Compound, Space group, System, Functional, Result, expt.
BiSbSeTe2, -, "point defect Si_Sb in a sheet, 1/4 substitution", DFT-PBEsol, "lattice parameter a 4.174 Å; unit cell dimension b 7.251 Å; height difference Δz between the highest and lowest atoms 7.175 Å; ⟨d_NN⟩ (dopant site, 6-fold coordination) 2.733 Å; relative change in area per atom -1.164 %", -
BNbO4, I41/amd, -, DFT (LDA), lattice parameter a 6.173 Å; lattice parameter c 5.449 Å, "a = 6.214, c = 5.476 Å (zircon type)"
HfNb2, P-3m1, "point defect Mn_Hf, x_Mn = 8.33%", DFT-PBEsol, "lattice parameter a 4.686 Å; lattice parameter c 5.796 Å; ⟨d_NN⟩ (dopant site, 14-fold coordination) 2.983 Å; relative change in volume per atom -1.506 %", -
GaB5As6, Cm, "point defect Ge_As (site 5 of 6), 1/18 substitution", DFT (r2SCAN), "lattice parameter a 13.08 Å; unit cell dimension b 3.429 Å; lattice parameter c 8.353 Å; ⟨d_NN⟩ (dopant site, 4-fold coordination) 2.088 Å; relative change in volume per atom -0.259 %", -
β-H2CdO2, -, "point defect Al_Cd, 1 in every 6, with +1% equibiaxial strain parallel to (0001) in the ordered crystal's frame", rev-vdW-DF2, "lattice parameter a 3.578 Å; lattice parameter c 4.595 Å; ⟨d_NN⟩ (dopant site, 6-fold coordination) 1.969 Å; relative change in volume per atom 0.435 %", -
TaMo, -, "(010) slab, ~14 Å slab cut parallel to the {110} planes of the cubic parent structure", DFT-PBEsol, lattice parameter a 3.197 Å; unit cell dimension b 4.436 Å; average distance from each atom to its closest neighbor 2.718 Å; height difference Δz between the highest and lowest atoms 11.53 Å, -
A15 Nb3Ge, Pm-3n, "point defect Mo_Nb, 1/24 substitution", DFT (r2SCAN), "lattice parameter a 5.136 Å; ⟨d_NN⟩ (dopant site, 14-fold coordination) 2.965 Å; relative change in volume per atom -0.630 %", -
HfZrO4, P-421m, -, DFT (r2SCAN), lattice parameter a 4.853 Å; lattice parameter c 6.478 Å; crystal density 7.265 g/cm³; average distance from each atom to its closest neighbor 2.092 Å; minimum nearest-neighbour distance 2.090 Å, -
SrCaSi, Pnma, -, DFT-PBEsol, lattice parameter a 7.979 Å; unit cell dimension b 4.891 Å; lattice parameter c 9.016 Å, "a = 8.108, b = 4.944, c = 9.17 Å (single crystal, single-crystal X-ray diffraction, on the paper's own axes)"
InGaAl4Sb6, P3m1, -, DFT-PBE, lattice parameter a 4.453 Å; lattice parameter c 21.79 Å, -
MgAg2Al, Fm-3m, "Au substituting for Ag, 1 in 16", DFT-PBE, "lattice parameter a 6.519 Å; ⟨d_NN⟩ (dopant site, 8-fold coordination) 2.797 Å; relative change in volume per atom -0.038 %", -
Ta2O5, Pbam, -, DFT-PBE, lattice parameter a 5.778 Å; unit cell dimension b 12.02 Å; lattice parameter c 3.616 Å, -